PBEsol run on monoclinic InGaAsP (space group Cm), -3% biaxial strain in the (010) plane (remark: doubtful: the gap is so narrow that the bands may be inverted) finished: directional harmonic mean hole mass ⟨1/mh*⟩⁻¹ = 0.103 m_e
optB86b-vdW run on hexagonal lead(II) telluride (PbTe) (space group P6_3/mmc) finished: directional harmonic mean hole mass ⟨1/mh*⟩⁻¹ = 0.217 m_e; vs measured: PbTe (halite, Fm-3m): hole mass = 0.2 m_e (300 K)
PW91 run on hafnium diselenide (HfSe2), 2D form finished: directional harmonic mean hole mass ⟨1/mh*⟩⁻¹ = 0.181 m_e, average in-plane Young's modulus Y2D = 66.13 N/m
PBE run on monoclinic SnPbGeSi3N8 (space group Pm), +2% biaxial strain in the (001) plane (remark: doubtful) finished: directional harmonic mean hole mass ⟨1/mh*⟩⁻¹ = 1.990 m_e
LDA run on hexagonal WMoS2Se2 (space group P-6m2) finished: directional harmonic mean hole mass ⟨1/mh*⟩⁻¹ = 0.763 m_e
r2SCAN run on rhombohedral scandium aluminate (ScAlO3) (space group R3m) finished: directional harmonic mean hole mass ⟨1/mh*⟩⁻¹ = 1.023 m_e
rev-vdW-DF2 run on monoclinic WMo3S3Te5 (space group Pm), at 1 GPa (remark: doubtful) finished: directional harmonic mean hole mass ⟨1/mh*⟩⁻¹ = 1.994 m_e
PW91 run on cubic Sn2ZrTiO6 (space group Fm-3m) finished: directional harmonic mean hole mass ⟨1/mh*⟩⁻¹ = 0.381 m_e
LAK run on trigonal YInGa2O6 (space group P-3m1) finished: directional harmonic mean hole mass ⟨1/mh*⟩⁻¹ = 2.071 m_e
LDA run on rhombohedral sodium metaphosphate (NaPO3) (space group R-3c) finished: directional harmonic mean hole mass ⟨1/mh*⟩⁻¹ = 1.603 m_e
PBE run on orthorhombic K2Na2GeSe4 (space group Fddd) finished: directional harmonic mean hole mass ⟨1/mh*⟩⁻¹ = 0.989 m_e
r2SCAN run on rhombohedral manganese monoxide (MnO) (space group R-3m), -1% biaxial strain in the (0001) plane finished: directional harmonic mean hole mass ⟨1/mh*⟩⁻¹ = 0.831 m_e, highest spin magnetic moment among all atomic sites = 4.421 μ_B; vs measured: unstrained MnO (R-3m): ordered moment = 4.61 μB (for Mn, 2 K, neutron powder diffraction)